First-principles data

cubic HfAg₂In in Fm3̄m, no. 225; SCAN; density of states N(E) averaged over approximately E_F ± 0.2 eV: 0.326 states/eV per atom; mean carrier speed at the Fermi energy: 7.632 10⁵ m/s
tetragonal V₅Cr in P4/mmm, no. 123; r²SCAN (remark: without LO-TO splitting); highest phonon wavenumber at q = 0 (without LO–TO splitting): 286 cm⁻¹
monoclinic Zr₆Al₂GaN₃ in C2/m, no. 12; SevenNet-0 (machine-learned potential); K_0: 139 GPa
HfMoB2 in Amm2, on the lattice of TaMoB2; r²SCAN; theoretical band gap E_g: 0.00 eV
Al2NP in Pmn21, +3% biaxial strain in the (001) plane, other dimensions held; r²SCAN; strain energy: 26.24 meV per atom; average of the two in-plane principal stresses (tension taken as positive): 9.069 GPa
VMoSe2Te2 in P-6m2; rev-vdW-DF2; mean atomic volume: 22.7 Å3/atom
trigonal In₃BN₃P in P3m1, no. 156, (112̄0)-plane biaxial strain: -2%; r2SCAN+SOC; theoretical band gap E_g: 0.00 eV
tetragonal molybdenum trioxide (MoO₃) in P4/ncc, no. 130; HSE; mean atomic volume: 14.0 Å3/atom [measured: MoO3 (Pnma): volume 12.69 Å³/atom (diffraction)]
rhombohedral Ru₂CoCu in R3̄m, no. 166; r2SCAN+rVV10 (remark: doubtful); magnetic moment per atom: 0.55 μB per atom
Rb2CaClI3 in Immm; r²SCAN; mean atomic volume: 43.9 Å3/atom
tetragonal ZrPd₃ in I4/mmm, no. 139; EAM (force field); mean atomic volume: 17.1 Å3/atom [measured: ZrPd3 (P63/mmc): volume 15.74 Å³/atom (diffraction)]
rhombohedral In₃Ga₄As₇ in R3m, no. 160; TM (remark: doubtful: it includes the strain energy of another functional's geometry); heat of formation: -0.22 eV/atom
BeO2 in Pa-3; HSE (remark: doubtful); m_h* (harmonic average over directions): 1.016 mₑ
monoclinic GaSeCl in P2₁/m, no. 11, in the GaSCl lattice; r2SCAN+D3(BJ); theoretical minimum direct band gap: 2.997 eV
monoclinic MoNbCN in P2₁/m, no. 11; PET-OMat-S (machine-learned potential); heat of formation: -0.45 eV/atom
cubic HfTa₃C₄ in Pm3̄m, no. 221; GGA-PBEsol; room-temperature resistivity: 15.6 μΩ cm
CaY2Pt2Au in I4mm; MS-B86bl; theoretical band gap E_g: 0.00 eV
tetragonal MoNi₃ in I4/mmm, no. 139, in the MoPt₃ lattice; r²SCAN; magnetic moment per atom: 0.14 μB per atom
SC16 GaAs in Pa-3, +1.5% biaxial strain in the (111) plane; CHGNet 0.3.0+D3(BJ) (machine-learned potential); wavenumber of the lowest-lying optical phonon at the Brillouin zone centre (negative if imaginary): 42.73 cm⁻¹
Na2GeN2 in I4/mmm, +1.5% biaxial strain in the (100) plane; SOGGA; mean atomic volume: 16.4 Å3/atom
orthorhombic SnHg₃STe₃ in Pmm2, no. 25; r²SCAN; density of states N(E) averaged over approximately E_F ± 0.2 eV: 0.263 states/eV per atom
monoclinic La₃SbBiAs in C2/c, no. 15, at p = 1 GPa; HISS+SOC; density of states N(E) averaged over approximately E_F ± 0.4 eV: 0.114 states/eV per atom
rhombohedral Al₅As₂P₃ in R3m, no. 160; r2SCAN+D3(BJ)-ATM (remark: doubtful: it includes the strain energy of another functional's geometry); heat of formation: -0.67 eV/atom
hexagonal KGaSi in P6₃/mmc, no. 194; HSE; theoretical band gap E_g: 0.74 eV